## Sr2SnO4 in P42/ncm
B3PW91 results
computed widest band gap in the vicinity of the Fermi level: 4.799 eV
computed HOMO-LUMO gap: 4.799 eV
measured: Sr2SnO4 (Cmce): optical gap 4.6 eV (roughly, at an unstated temperature, by optical absorption)

## Pt2NiAg in P4/mmm
GGA-PBEsol results
atomic volume: 14.3 Å3/atom

## FeAs, (001) film, about 9 Å thick, with Bi for the outermost As
HSE06 results
computed energy gap: 0.00 eV

## K2H6PbO6 in R-3, P substituting for O, 1 in 24
r2SCAN+rVV10 results
remark: doubtful: the result may have an error that comes from the set-up or the analysis
maximum local spin moment: 0.132 μB

## CoIrSb2P2 in Pc
LDA results
remark: doubtful: it includes the strain energy of another functional's geometry
ΔH_mix relative to IrSbP (P21/c) and CoSbP (P21/c): 21.94 meV per atom

## Ba-Zn-Al compound BaZnAl3 in I4mm, Al_i (q = 0) center, calculated in a cell of 45 atoms
r²SCAN results
largest displacement magnitude among host-lattice atoms: 1.988 Å

## YbHBr in P4/nmm
RS-DDH results
remark: 4f levels left out
computed energy gap: 5.94 eV

## L10 NiPt, Ti_Pt center, 1 of 16 replaced
r²SCAN results
average DOS within approximately ±0.4 eV of the Fermi level: 0.959 states/eV per atom
spin polarization ratio near the Fermi energy: -55.50 %
total magnetization of the cell: 17.7 μB
maximum local spin moment: 0.929 μB

## L12 TaRh3 in Pm-3m, (111) surface, t_film = 8.9 Å
GGA-PBEsol results
average DOS within approximately ±0.2 eV of the Fermi level: 1.003 states/eV per atom

## vanadium palladium nickel germanide (VPd2NiGe2) in P-4m2, Pd_V (q = 0) center, 24-atom cell, μi = μi(pure element)
GGA-PBEsol results
defect formation energy: -1.33 eV

## LaYbH2O4 in Pm
GGA-PBEsol results
atomic volume: 11.5 Å3/atom

## InSiTe3 in P-31m, sheet, 1 layer
HSE06+D3 results
conduction band minimum below the vacuum level: 4.20 eV

## vanadium molybdenum fluoride (VMoF6) in R-3, (10-10) surface, t_film = 4.5 Å
LDA+U results
conduction band minimum below the vacuum level: 5.52 eV

## molybdenum nickel boride (Mo3NiB3) in Cmcm
GGA-PBEsol results
average DOS within approximately ±0.4 eV of the Fermi level: 0.386 states/eV per atom

## scandium manganese germanide (ScMnGe) in P4/nmm, Cr_Mn center, 1 of 8 replaced
LDA results
average DOS within approximately ±0.4 eV of the Fermi level: 0.912 states/eV per atom
spin polarization ratio near the Fermi energy: -3.61 %
total magnetization of the cell: 13.33 μB
maximum local spin moment: 2.011 μB

## Ba2CuO3 in Immm, Hf substituting for Cu, 1 in 5
HSE12s results
remark: doubtful: the cell isn't fully relaxed
average DOS within approximately ±0.4 eV of the Fermi level: 0.000 states/eV per atom